First-principles data

orthorhombic SnCSi22 (Amm2)
functional: PET-MAD-S 1.6 (machine-learned potential)
shear modulus (Hill average): 57.72 GPa
Young's modulus (Hill average): 142.4 GPa
highest zone-centre vibration of the computed cell: 615.2 cm⁻¹
energy of mixing from SnSi11 and CSi11 in the Pmm2 structure: 4.936 meV/atom
Poisson's ratio (Hill average): 0.233
Vickers hardness (empirical estimate): 8.716 GPa

tetragonal SrTiO3
functional: DFT-PBE
shear modulus (Hill average): 87.73 GPa
Young's modulus (Hill average): 224.1 GPa
elastic constant C11: 299.3 GPa
elastic constant C12: 81.57 GPa
elastic constant C13: 109.8 GPa
elastic constant C33: 309.8 GPa
experiment: SrTiO3 (Pm-3m): shear modulus 116.8 GPa, Young's modulus 285 GPa

monoclinic W2MoS5Te (Cm)
functional: PET-OMAD-S+D3(BJ) (machine-learned potential)
shear modulus (Hill average): 49.87 GPa
Young's modulus (Hill average): 122.5 GPa
Poisson's ratio (Hill average): 0.229

trigonal Hf3TaNb2N6 (P3m1)
functional: MACE-MPA-0 (machine-learned potential)
shear modulus (Hill average): 168.9 GPa
Young's modulus (Hill average): 429.9 GPa
elastic constant C11: 559.3 GPa
elastic constant C12: 194.7 GPa
elastic constant C13: 200.7 GPa
elastic constant C33: 526.7 GPa

triclinic ordered YSc2Al0.5In0.5N4 (P-1)
functional: MACE-MPA-0 (machine-learned potential)
shear modulus (Hill average): 117.3 GPa
Young's modulus (Hill average): 288.1 GPa
highest zone-centre vibration of the computed cell: 615.2 cm⁻¹
energy of mixing from YSc2InN4 and YSc2AlN4 in the C2/m structure: 7.126 meV/atom
Poisson's ratio (Hill average): 0.228
longitudinal speed of sound in a polycrystal: 7.984 km/s

tetragonal KNa2AuO (P4/mmm)
functional: DFT-PBEsol
shear modulus (Hill average): 17.00 GPa
Young's modulus (Hill average): 42.56 GPa
highest zone-centre vibration of the computed cell: 346.6 cm⁻¹

Zn3CdHg2S6 (P1)
functional: Stillinger-Weber (force field)
shear modulus (Hill average): 25.13 GPa
Young's modulus (Hill average): 67.38 GPa
highest zone-centre vibration of the computed cell: 449.6 cm⁻¹
energy of mixing from ZnHgS2 and ZnCdS2 in the Cm structure: -0.041 meV/atom
Poisson's ratio (Hill average): 0.341
longitudinal speed of sound in a polycrystal: 4.309 km/s

monoclinic ordered PbCdS0.5Se1.5 (Pm)
functional: DFT-PBE
shear modulus (Hill average): 20.90 GPa
Young's modulus (Hill average): 55.36 GPa
Poisson's ratio (Hill average): 0.325

monoclinic Zn2HfSnO6 (Cm)
functional: SevenNet-l3i5+D3(BJ) (machine-learned potential)
shear modulus (Hill average): 44.91 GPa
Young's modulus (Hill average): 119.8 GPa
highest zone-centre vibration of the computed cell: 689.4 cm⁻¹
energy of mixing from ZnSnO3 and ZnHfO3 in the C2/m structure: 3.356 meV/atom
Poisson's ratio (Hill average): 0.334
longitudinal speed of sound in a polycrystal: 5.076 km/s

TiTaCo2Si2 (Pmn21)
functional: MACE-MPA-0 (machine-learned potential)
shear modulus (Hill average): 110.4 GPa
Young's modulus (Hill average): 284.2 GPa

monoclinic HfSnS2Se2 (Pm)
functional: PET-OMat-S+D3(BJ) (machine-learned potential)
shear modulus (Hill average): 18.04 GPa
Young's modulus (Hill average): 45.89 GPa
Poisson's ratio (Hill average): 0.272

orthorhombic Al2NP (Pmn2_1)
functional: MACE-MPA-0 (machine-learned potential)
shear modulus (Hill average): 49.74 GPa
Young's modulus (Hill average): 130.4 GPa
highest zone-centre vibration of the computed cell: 582.3 cm⁻¹
Poisson's ratio (Hill average): 0.311
Vickers hardness (empirical estimate): 7.510 GPa
longitudinal speed of sound in a polycrystal: 8.088 km/s

Sn3S2Se4 (P3m1)
functional: PBE+D3(BJ)
shear modulus (Hill average): 21.07 GPa
Young's modulus (Hill average): 52.70 GPa
elastic constant C11: 110.6 GPa
elastic constant C12: 30.22 GPa

Al8P4SbAs3 (R3m)
functional: SevenNet-l3i5 (machine-learned potential)
shear modulus (Hill average): 32.60 GPa
Young's modulus (Hill average): 84.23 GPa
elastic constant C11: 119.9 GPa
elastic constant C12: 47.91 GPa
elastic constant C13: 38.20 GPa
elastic constant C33: 119.3 GPa

monoclinic ZnSnPAs (Cc)
functional: DFT-PBE
shear modulus (Hill average): 34.79 GPa
Young's modulus (Hill average): 87.31 GPa
Poisson's ratio (Hill average): 0.255
longitudinal speed of sound in a polycrystal: 4.653 km/s
transverse speed of sound in a polycrystal: 2.669 km/s

Hf3TiMo2N6 (P-62m)
functional: PET-MAD-S 1.6 (machine-learned potential)
shear modulus (Hill average): 183.5 GPa
Young's modulus (Hill average): 444.1 GPa
highest zone-centre vibration of the computed cell: 704.8 cm⁻¹
energy of mixing from HfTiN2 and HfMoN2 in the P-6m2 structure: -57.78 meV/atom
Poisson's ratio (Hill average): 0.210
longitudinal speed of sound in a polycrystal: 6.651 km/s

cubic Yb4SO3 (Pm-3m)
functional: MACE-MPA-0 (machine-learned potential)
shear modulus (Hill average): 47.05 GPa
Young's modulus (Hill average): 122.3 GPa
highest zone-centre vibration of the computed cell: 348.4 cm⁻¹
energy of mixing from YbO and YbS in the Fm-3m structure: 304.1 meV/atom
Poisson's ratio (Hill average): 0.300
longitudinal speed of sound in a polycrystal: 4.026 km/s

MoSn3O8 (Cmmm)
functional: SevenNet-l3i5 (machine-learned potential)
shear modulus (Hill average): 44.75 GPa
Young's modulus (Hill average): 124.6 GPa

orthorhombic Ta2GeTe (Imm2)
functional: PET-OMat-S (machine-learned potential)
shear modulus (Hill average): 65.67 GPa
Young's modulus (Hill average): 170.6 GPa
Poisson's ratio (Hill average): 0.299
longitudinal speed of sound in a polycrystal: 4.399 km/s
transverse speed of sound in a polycrystal: 2.356 km/s
elastic Debye temperature: 289.9 K

rhombohedral CdSnO3 (R32)
functional: MACE-MPA-0 (machine-learned potential)
shear modulus (Hill average): 47.27 GPa
Young's modulus (Hill average): 127.3 GPa
elastic constant C11: 225.1 GPa
elastic constant C12: 132.7 GPa
elastic constant C13: 90.09 GPa
elastic constant C33: 186.3 GPa

cubic ordered Mg0.5Cd0.5In2O4 (F-43m)
functional: DFT-PBEsol
shear modulus (Hill average): 51.04 GPa
Young's modulus (Hill average): 136.6 GPa
highest zone-centre vibration of the computed cell: 605.7 cm⁻¹
energy of mixing from CdIn2O4 and MgIn2O4 in the Fd-3m structure: 7.768 meV/atom
Poisson's ratio (Hill average): 0.338
longitudinal speed of sound in a polycrystal: 5.696 km/s

monoclinic ScCu2InO4 (C2/m)
functional: DFT-PBEsol
shear modulus (Hill average): 38.76 GPa
Young's modulus (Hill average): 106.4 GPa
Poisson's ratio (Hill average): 0.373
longitudinal speed of sound in a polycrystal: 5.884 km/s
transverse speed of sound in a polycrystal: 2.650 km/s

trigonal SnSi5C3Ge3 (P3m1)
functional: SevenNet-l3i5 (machine-learned potential)
shear modulus (Hill average): 33.97 GPa
Young's modulus (Hill average): 91.69 GPa
elastic constant C11: 136.2 GPa
elastic constant C12: 64.27 GPa
elastic constant C13: 86.95 GPa
elastic constant C33: 190.4 GPa

orthorhombic Ti2NbCN2 (Immm)
functional: SevenNet-0 (machine-learned potential)
shear modulus (Hill average): 137.3 GPa
Young's modulus (Hill average): 356.8 GPa

cubic BeAlCo2 (Fm-3m)
functional: DFT-PBEsol
shear modulus (Hill average): 120.7 GPa
Young's modulus (Hill average): 301.8 GPa
highest zone-centre vibration of the computed cell: 442.1 cm⁻¹
Drude plasma energy (mean over directions): 5.584 eV
resistivity times mean free path, ρλ (mean over directions): 9.125 10⁻¹⁶ Ω m²
energy of mixing from BeCo and AlCo in the Pm-3m structure: 41.05 meV/atom

RuIr3Si8 (Cmmm)
functional: MACE-MPA-0 (machine-learned potential)
shear modulus (Hill average): 22.80 GPa
Young's modulus (Hill average): 65.67 GPa
highest zone-centre vibration of the computed cell: 364.1 cm⁻¹

triclinic ordered Hf0.5Ti0.5Br2.5Cl1.5 (P1)
functional: PET-MAD-S 1.6+D3(BJ) (machine-learned potential)
shear modulus (Hill average): 7.27 GPa
Young's modulus (Hill average): 18.36 GPa
highest zone-centre vibration of the computed cell: 430.0 cm⁻¹
energy of mixing from HfTiCl8 and HfTiBr8 in the P2 structure: -1.396 meV/atom

rhombohedral ordered In0.4Ga0.2Al0.4As (R3m)
functional: DFT-PBEsol
shear modulus (Hill average): 33.64 GPa
Young's modulus (Hill average): 85.87 GPa
elastic constant C11: 113.9 GPa
elastic constant C12: 40.59 GPa
elastic constant C13: 34.90 GPa
elastic constant C33: 127.0 GPa

monoclinic Ta2W4CN5 (Cm)
functional: PET-OMat-S (machine-learned potential)
shear modulus (Hill average): 186.1 GPa
Young's modulus (Hill average): 475.5 GPa
highest zone-centre vibration of the computed cell: 663.3 cm⁻¹
energy of mixing from TaW2N3 and TaW2C3 in the Amm2 structure: -19.95 meV/atom
Poisson's ratio (Hill average): 0.278
longitudinal speed of sound in a polycrystal: 6.271 km/s

trigonal ordered Sc0.5In0.5N (P3m1)
functional: DFT-PBE
shear modulus (Hill average): 48.21 GPa
Young's modulus (Hill average): 128.7 GPa
elastic constant C11: 212.2 GPa
elastic constant C12: 110.2 GPa
elastic constant C13: 94.12 GPa

monoclinic InScAlN3 (Cm)
functional: PET-OMat-S+D3(BJ) (machine-learned potential)
shear modulus (Hill average): 63.37 GPa
Young's modulus (Hill average): 166.8 GPa
highest zone-centre vibration of the computed cell: 731.5 cm⁻¹
Poisson's ratio (Hill average): 0.316
longitudinal speed of sound in a polycrystal: 7.033 km/s
transverse speed of sound in a polycrystal: 3.646 km/s

orthorhombic SrB4S7 (Pmn2_1)
functional: MACE-MPA-0 (machine-learned potential)
shear modulus (Hill average): 41.70 GPa
Young's modulus (Hill average): 103.5 GPa
Poisson's ratio (Hill average): 0.241